Calculated properties

ordered Zr0.5Ti0.5I4 (C2, #5), (100)-plane biaxial strain: -1% by r2SCAN+D3(BJ) => strain-induced change in total energy 1.020 meV/atom, avg. in-plane stress (+ = tension) -0.380 GPa
Re2S3Se (P3m1) by PBE+D3(BJ) => crystallographic density D_x 8.727 g/cm³, average distance from each atom to its closest neighbor 2.412 Å, a 3.143 Å, c 12.18 Å, average distance from the Re site to its 6 nearest neighbors 2.433 Å
Al4P3N (P-43m, #215) by PET-MAD-S 1.6 (machine-learned potential) => wavenumber of the lowest-lying optical phonon at the Brillouin zone centre (negative if imaginary) 175.9 1/cm
Co2ZnS4 (Fd-3m, #227) by LDA => calculated smallest valence-to-conduction band gap at the same k-point 0.596 eV
GeSi2O6 (C222, #21), (001)-plane biaxial strain: +2.4% by rigid-ion Morse (force field) => average volume per atom 15.1 Å^3/atom
Zn3HgSe2Te2 (P3m1, #156) by PBE => wavenumber of the lowest-lying optical phonon at the Brillouin zone centre (negative if imaginary) 21.66 1/cm
scheelite-type TcKO4 (I4_1/a, #88), at 12 GPa by r2SCAN => wavenumber of the lowest-lying optical phonon at the Brillouin zone centre (negative if imaginary) 85.74 1/cm
ZrHfPb2O6 (R3m, #160), at 1.5 GPa by PBE => relative change in volume ΔV/V_0 -1.175 %
HfSiC2 (P63mc) by LDA => calculated smallest valence-to-conduction band gap at the same k-point 0.964 eV
β-tin Si (I4_1/amd, #141) by LDA => density of electronic states g(E) within roughly 0.2 eV on either side of the Fermi level 0.355 states/eV per atom, mean carrier speed at the Fermi energy 12.50 10⁵ m/s, energy relative to the diamond cubic phase 208.3 meV/atom
MoNbSe2Te2, ultrathin sheet by PBE => E_f -0.54 eV/atom
In4AuNi7 (P-6m2, #187) by r2SCAN => density of electronic states g(E) within roughly 0.4 eV on either side of the Fermi level 0.641 states/eV per atom
AlB7N8 (Cm), at 2 GPa by HSE06@PBE => calculated smallest valence-to-conduction band gap at the same k-point 3.607 eV
AlLuSc2O6 (R3, #146) by HSE03 => calculated smallest valence-to-conduction band gap at the same k-point 6.100 eV
Nb5TaAs6 (P-6m2, #187) by PET-OMAD-S (machine-learned potential) => average volume per atom 17.1 Å^3/atom
AlGaIn2S6 (R3, #146) by PBEsol => calculated E_gap 0.62 eV
AlIn6Sb7 (I-4m2, #119) by LDA => crystallographic density D_x 5.644 g/cm³, average distance from each atom to its closest neighbor 2.769 Å, a 4.551 Å, c 44.55 Å, average distance from the Sb site to its 4 nearest neighbors 2.777 Å
CoClI, ultrathin sheet by PBEsol => density of electronic states g(E) within roughly 0.2 eV on either side of the Fermi level 1.797 states/eV per atom, spin polarization near the Fermi level -67.45 %, largest local magnetic moment (spin contribution) 2.146 μ_B
Cd3Hg2Te5 (R3m), +1% biaxial strain in the (100) plane by Stillinger-Weber (force field) => average volume per atom 34.3 Å^3/atom
Hf3NbO8 (I-42m), -1% uniaxial strain along [001] by PBEsol (remark: doubtful: the average over energy may be far from the value at the Fermi level itself, and can even change the other way) => density of electronic states g(E) within roughly 0.4 eV on either side of the Fermi level 0.339 states/eV per atom
HgAg6Cl8 (Fm-3m) by PET-OMat-S (machine-learned potential) => E_f -0.61 eV/atom
ScIn2YN4 (P3m1), +3% biaxial strain in the (11-20) plane, other dimensions held by HSE06 => calculated smallest valence-to-conduction band gap at the same k-point 1.559 eV
Pt3Fe2 (R-3m, #166), (0001)-plane biaxial strain: -0.5% by LDA => density of electronic states g(E) within roughly 0.2 eV on either side of the Fermi level 1.247 states/eV per atom, spin polarization near the Fermi level -2.44 %, largest local magnetic moment (spin contribution) 2.369 μ_B, strain-induced change in total energy 1.122 meV/atom, avg. in-plane stress (+ = tension) -2.400 GPa
Ti (Im-3m) by PET-OMat-S (machine-learned potential) (remark: doubtful: the cell is unstable against strain in DFT) => Hill-averaged shear modulus G_H 13.35 GPa, VRH Young's modulus 38.23 GPa, C11 97.62 GPa, C12 92.08 GPa, C44 32.41 GPa; vs experimental value: shear modulus = 15.3 GPa (β (bcc), 1273 K, average computed from measured single-crystal constants); Ti (P63/mmc): Young's modulus = 110 GPa (annealed)
ordered Hf0.25Zr0.75Se2 (P-4m2, #115) by SevenNet-0 (machine-learned potential) => E_f -1.17 eV/atom
ZnTe (P6_422, #181) by revPBE => average volume per atom 28.0 Å^3/atom; vs experimental value: ZnTe (F-43m): volume = 28.22 Å³/atom (diffraction)
D8m Mo5Si3, (110)-plane biaxial strain: +3% by PBEsol => average volume per atom 14.6 Å^3/atom; vs experimental value: unstrained Mo5Si3 (I4/mcm): volume = 14.17 Å³/atom (diffraction)
NbWAl10 (P312) by vdW-DF-cx => E_f -0.19 eV/atom
WSeS (P-3m1, #164), uniaxially strained by +2.4% along [1-100] by vdW-DF-C09 => calculated E_gap 0.62 eV; vs experimental value: WSeS (P3m1): optical gap = 1.89 eV (film, 1 layer, 4 K, reflectance contrast and photoluminescence)
2H-BaMnO3 (P63/mmc), +1.5% biaxial strain in the (0001) plane by PBEsol => a 5.747 Å, c 4.858 Å, crystallographic density D_x 5.743 g/cm³, average distance from each atom to its closest neighbor 2.104 Å, shortest Mn–neighbor distance in the first coordination shell 1.910 Å, first-shell Mn bond distance (max.) 1.910 Å; vs experimental value: unstrained BaMnO3 (P63/mmc): a = 5.7, c = 4.816 Å (295 K, powder X-ray diffraction); unstrained BaMnO3 (β, hexagonal, P63/mmc): density = 6.11 g/cm³ (X-ray density)
MgH4ZnO4 (P2/m, #10), (100)-plane biaxial strain: -2.4% by HSE06@PBE => calculated E_gap 5.23 eV
BiCuOTe (P4/nmm, #129), uniaxially strained by +3% along [001] by PBE => density of electronic states g(E) within roughly 0.2 eV on either side of the Fermi level 0.129 states/eV per atom